First-principles data

hybrid DFT (HSE06) predicts that WSi5C6 (C222) has a DOS near EF (about ±0.4 eV) of 0.310 states/eV per atom. DFT (r2SCAN) gives CdAg2GeSe3Te (Cm) ((010)-plane biaxial strain: -0.8%) an a of 8.506 Å, a unit-cell edge length b of 8.487 Å, a unit cell dimension c of 7.388 Å, a theoretical density of 5.765 g/cc, a mean NN distance of 2.508 Å and a shortest bond length from Te to its first coordination sphere of 2.593 Å. PET-MAD-S 1.6 (machine-learned potential) predicts that InZnF6 (R-3) (shear strain of +5.4% between the [0001] and [1-100] directions) has a wavenumber of the lowest-lying optical phonon at the Brillouin zone centre (negative if imaginary) of 121.8 cm-1. PBEsol+D3 predicts that SrCu2Se2 (I4/mmm) (on the lattice of SrCu2S2) has a calculated band gap of 0.43 eV. PET-OMAD-S (machine-learned potential) predicts that IrSbTe (P213) has a Hill-averaged shear modulus GH of 75.76 GPa, an E_VRH of 189.5 GPa, an elastic constant C11 of 242.8 GPa, an elastic constant C12 of 68.87 GPa, an elastic constant C44 of 69.09 GPa and a Poisson's ratio (Voigt–Reuss–Hill average) of 0.251. hybrid DFT (HSE06) predicts that CuLaO3 (R-3c) ([11-20] axis strained uniaxially by -1.2%) (remark: doubtful: the cells may differ in a second way, such as a distortion that only some of them made, so their differences needn't come from the stated change) has a calculated band gap of 0.54 eV. HSEsol+SOC predicts that Ru4Sr2Ge2AsP (Amm2) (under biaxial strain of +2% in the (100) plane, other dimensions fixed) has a calculated band gap of 0.00 eV. SevenNet-l3i5 (machine-learned potential) gives AcCsF4 (P4/mmm) (under uniaxial strain of +3% in the [001] direction, other dimensions fixed) an E(ε) − E(0) of 3.789 meV/atom and a stress along the uniaxial loading direction (positive for tension) of 1.801 GPa. DFT-PBEsol gives Si5C (I-4m2) (at 2.5 GPa) an atomic volume of 16.0 Å³ per atom. DFT (LDA) gives Cd2PbS3 (Imm2) (remark: doubtful: it includes the strain energy of another functional's geometry) a formation energy of -0.52 eV/atom. DFT-PBEsol predicts that ReLi2Cl6 (R-3) (remark: doubtful) has a conduction-band effective mass of 2.14 m_0. DD-r2SCANH predicts that CaRbSbI6 (P312) ((0001)-plane biaxial strain: -0.75%) has a calculated band gap of 4.17 eV. DFT-PBEsol gives Cd2BrCl5 (C2) a conduction-band effective mass of 1.40 m_0. HISS predicts that Zn3Fe3Ru2OsTa3 (Imm2) (remark: doubtful) has a TaRuFeZn–TaOsFeZn mixing energy (F-43m endmembers as reference) of 8.726 meV/atom. PET-OMAD-S (machine-learned potential) predicts that PtIrTi (P63/mmc) has a compression modulus of 253 GPa. MACE-MPA-0 (machine-learned potential) gives Ni2Ru2GeSi (P4mm) a wavenumber of the lowest-lying optical phonon at the Brillouin zone centre (negative if imaginary) of 104.9 cm-1. DFT-PBEsol gives Al5Cu (Pmmm) (in the unit cell of AgAl5) a room-temperature resistivity of 6.5 μΩ·cm. MACE-MPA-0+D3(BJ) (machine-learned potential) gives ZrHf2SSe5 (Cm) ((001)-plane biaxial strain: +2%) (remark: without LO-TO splitting) an ω_max(Γ) of 276 cm-1. DFT (r2SCAN) predicts that ZnMg2O3 (Immm) (at 2 GPa) has a distance from Zn to its farthest first-shell neighbor of 2.134 Å and a ΔV/V0 of -1.087 %. GW (G0W0 from r2SCAN) gives ZnHg2CdTe4 (Pmm2) a calculated minimum direct energy gap of 0.709 eV. hybrid DFT (HSE06) gives PdFe4Cr (F-43m) an elastic constant C44 of 65.24 GPa, a maximum local spin moment of 3.866 μ_B, a Poisson's ratio (Voigt–Reuss–Hill average) of 0.279, a vL (polycrystal) of 5.382 km/s, a transverse elastic wave velocity in the polycrystal of 2.979 km/s and an elastic-constant Debye temperature TD of 409.6 K. DFT (r2SCAN) gives Zn2Mg2SeTe3 (Cm) an atomic volume of 29.4 Å³ per atom. DFT (r2SCAN) gives Rb2AcYSe4 (P2/m) (remark: doubtful) a conduction-band effective mass of 0.56 m_0. r2SCAN+D3(BJ)-ATM predicts that InTlSe2O6F2 (Pm) has a mean electronic dielectric constant ε∞ of 3.425 and a static refractive index n(0) averaged over directions of 1.851. DFT-PBEsol gives PtIn4 (Pm-3m) (on the lattice of CoIn4) a calculated band gap of 0.00 eV. B3LYP gives SrZnO2 (Pnma) (at 8 GPa) a calculated band gap of 4.36 eV. Experimentally, SrZnO2 (Pnma) has a band gap of 3.95 eV (nanostructure, optical absorption edge). PBEsol+D3(BJ) predicts that SnCdLi2S4 (I-42m) has an atomic volume of 21.3 Å³ per atom. Experiment gives SnCdLi2S4 (Pmn21) a volume of 22.48 Å³/atom (296 K, diffraction). PET-OMat-S (machine-learned potential) predicts that Ag2CaGeS4 (I222) has a formation energy of -0.69 eV/atom. DFT-PBEsol predicts that Cu2O (Pn-3m) (at 8 GPa) (remark: without LO-TO splitting) has an ω_max(Γ) of 711 cm-1. In experiments on Cu2O (cuprite, Pn-3m) at ambient pressure, the highest zone-centre phonon is 605 cm⁻¹ (single crystal, infrared reflectance with Kramers-Kronig transformation). hybrid DFT (HSE06) predicts that WSiO4 (I41md) (in the unit cell of RuWO4) (remark: doubtful) has a calculated band gap of 0.75 eV. DFT-PBEsol predicts that SrScPt2Ga4 (Amm2) has a room-temperature resistivity of 42.2 μΩ·cm. DFT (r2SCAN) predicts that Al4NP2As (Pmm2) has an a of 3.730 Å, a unit-cell edge length b of 3.733 Å, a unit cell dimension c of 10.29 Å, a theoretical density of 3.001 g/cc, a mean NN distance of 2.232 Å and a shortest bond length from As to its first coordination sphere of 2.389 Å.